## cubic Cs3AlF6 [Fm-3m], neutral Al vacancy, 40-atom cell
PBE results
M_tot per cell: 3 Bohr magnetons
maximum spin magnetic moment on a single atom: 0.395 Bohr magnetons

## Ca2P [R-3m, no. 166], (11-20) facet, 10.4 Å film
r²SCAN results
workfunction: 2.93 eV

## CrB-type CaSi [Cmcm]
PBE+D3(BJ) results
atomic volume: 23.2 Å3/atom
expt.: volume = 24.22 Å³/atom (diffraction)

## AlN
r²SCAN results
atomic volume: 10.4 Å3/atom
expt.: volume = 10.43 Å³/atom (diffraction)

## SnSiC2 [P3m1, no. 156], bismuth-for-tin substitution (BiSn) (site 3 of 3), 11.1% Bi
PBEsol results
M_tot per cell: 0.967 Bohr magnetons
maximum spin magnetic moment on a single atom: 0.232 Bohr magnetons

## GeSiO4 [I41md, no. 109], gallium-for-germanium substitution (GaGe), 1 in 6
PBE results
remark: doubtful: it includes the strain energy of another functional's geometry
substitution energy E_sub: 0.66 eV

## CrKO2 [C2/m, no. 12], neutral hydrogen in an interstitial position (H_i), 32-atom cell, from the pure elements
r²SCAN results
defect formation energy: 2.27 eV

## TaNbAsP [Imm2]
PBEsol results
bulk elastic modulus: 197 GPa

## Pb3S2Se [P-3m1, no. 164], neutral sulfur vacancy defect (VS), 24-atom cell, from the pure elements
PBE results
defect formation energy: 2.13 eV

## Li3CsS2 [P-3m1, no. 164]
LDA results
harmonic average of the effective mass of holes over crystal directions: 2.610 mₑ

## Ga3Se2S, sheet
PBEsol results
electron affinity: 4.04 eV

## AlCrNbC [P-6m2, no. 187], (11-20) facet, 4.5 Å film
PBEsol results
mean NN distance: 2.140 Å
height difference between the highest and lowest nuclei in the film: 2.934 Å
minimum interatomic distance: 1.900 Å

## SnHfZn2O6 [R3, no. 146]
PBEsol results
ΔHf: -2.16 eV/atom

## Mg2Zn [P-62m], (10-10) surface, 18.5 Å film
PBE results
DOS within ~0.2 eV of EF: 0.342 states/eV per atom

## Si, (111) facet, 9.5 Å film, hydrogen-capped
PBE results
z_max − z_min of the non-H nuclei in the slab: 7.038 Å
closest contact distance among atoms other than hydrogen: 2.359 Å

## Nb2Si3C5 [Cm, no. 8], neutral silicon vacancy defect (VSi) (site 2 of 2), 30-atom cell, from the pure elements
PBEsol results
defect formation energy: 2.21 eV